BLYP predicts that B$_{4}$Mn$_{3}$ in Immm has a m$_{spin}$(Mn) of 1.76 μB. In experiments on it, the ordered moment is 2.92 μB (for Mn, the larger of two Mn sites' saturated moments, by neutron diffraction).

rVV10 gives barium manganese arsenide in I4/mmm a m$_{spin}$(Mn) of 3.29 μB. Measurements on it find an ordered moment of 3.88 μB (tetragonal ThCr2Si2-type, for Mn, 10 K, neutron powder diffraction).